CaF2 (space group Fm-3m, cubic), [001], [110] shear strain component = +2.25% / PET-OMAD-S (machine-learned potential) / energy relative to the unstrained cell: 0.718 meV/atom / shear stress: 0.773 GPa
BaAl2S4 (space group I422, tetragonal) / DFT-r2SCAN (remark: without LO-TO splitting) / highest zone-center phonon: 517 cm⁻¹
cinnabar (HgS) (space group P3221, trigonal), uniaxial [0001] strain of +1.5%, laterally clamped / GW (G0W0 from HSE06) / calculated band gap: 2.70 eV; vs measured: unstrained HgS (hexagonal, P3121): band gap = 2.0 eV (300 K)
ZnN6 (space group C2, monoclinic), under biaxial strain of -2.4% in the (001) plane / DFT-r2SCAN / static dielectric constant: 5.4
ordered AlAs0.625Sb0.375 (space group R3m, rhombohedral) / DFT-r2SCAN / volume: 25.3 Å³ per atom
MgPtSi (space group P4/nmm, tetragonal) / DFT-PBEsol / formation energy: -0.55 eV per atom
rutile GeO2 (space group P42/mnm), -2% uniaxial strain along [110] / DFT-r2SCAN / lowest optical phonon at the zone centre (negative if imaginary): 161.3 cm⁻¹ / mean electronic relative permittivity: 3.982 / long-wavelength refractive index (mean over directions): 1.996; vs measured: unstrained GeO2 (P42/mnm): electronic permittivity = 4.1 (in the basal plane); unstrained GeO2 (tetragonal, rutile, P42/mnm): refractive index = 2.05
Ag2PdPt5 (space group Amm2, orthorhombic) / r2SCAN-L / volume: 16.1 Å³ per atom
TiN / DFT (LDA) / volume: 9.1 Å³ per atom; vs measured: volume = 9.49 Å³/atom (diffraction)
Cs2AuI (space group Cmcm, orthorhombic) / DFT-r2SCAN / formation energy: -1.10 eV per atom
In6NP2As3 (space group P3m1, trigonal), under biaxial strain of +2% in the (0001) plane / N12 / volume: 25.5 Å³ per atom
RbCaAs (space group P4/nmm, tetragonal) / DFT-PBEsol / calculated band gap: 1.36 eV
SnPbHgO2Cl2 (space group Cm, monoclinic) / DFT-r2SCAN (remark: doubtful: the cell and its end members may not have kept one structure) / energy of mixing from Pb2HgO2Cl2 and Sn2HgO2Cl2 in the C2/m structure: -3.890 meV/atom
Mg2Si (space group Fm-3m, cubic), under 3 GPa pressure / DFT-r2SCAN / volume: 20.2 Å³ per atom; vs measured: Mg2Si (Fm-3m) at ambient pressure: volume = 21.22 Å³/atom (diffraction)
Rb2ZnGeSe4 (space group I-42m, tetragonal) / DFT-PBEsol / formation energy: -0.79 eV per atom
CaSr2Br6 (space group R-3m, rhombohedral) / r2SCAN+rVV10 / hole mass (harmonic mean over directions): 1.170 m_e